Simulation summary

K2BaMnV2O8 [P-3m1] / HSE06 (remark: the magnetic order is undecided) / maximum atomic magnetic moment μ_max 4.27 μ_B / μ_0M_s 0.28 T / FM stabilisation energy against the most favourable competing order 0.0 meV per magnetic atom
Mn3WO6 [R-3, No. 148] / r2SCAN+U (remark: the magnetic order is undecided) / maximum atomic magnetic moment μ_max 4.14 μ_B / μ_0M_s 0.49 T / FM stabilisation energy against the most favourable competing order -13 meV per magnetic atom [experiment: Mn3WO6 (Ni3TeO6-type, R3): ordered moment = 4.2 μB (for Mn, 5 K, neutron powder diffraction)]